Computed values

LaAuO3 in C2/m by DFT-HSE06 → V/N 15.3 A^3/atom; vs measured: LaAuO3 (Pbcm): volume 15.02 Å³/atom (diffraction)
InPF6 in R-3, rhombohedral, (11-20) slab by r2SCAN+rVV10 → E_vac − E_VBM 7.58 eV
Zr11VO24 in P1 by HSE06, on the structure from r2SCAN → high-frequency dielectric constant ε_∞ 4.61
BaSbTe3 in P212121 by DFT-HSE06 → calculated VBM–CBM gap 0.66 eV
Ba2HfO4 in I4/mmm by r2SCAN+rVV10 → total magnetic moment per atom 0.00 μB per atom
antiperovskite Fe3NiN by Meep, on r2SCAN → wire-grid polarizer extinction ratio at 193 nm 21.9 dB, wire-grid polarizer transmittance at 193 nm 28 %
Ag2ZnSnS4 in I-42m, (001) surface by DFT-r2SCAN → E_vac − E_VBM 5.29 eV
BaPd2Sb2 (barium palladium antimonide) in P4/nmm, tetragonal, (103) slab by DFT-r2SCAN → E_vac − E_F 3.67 eV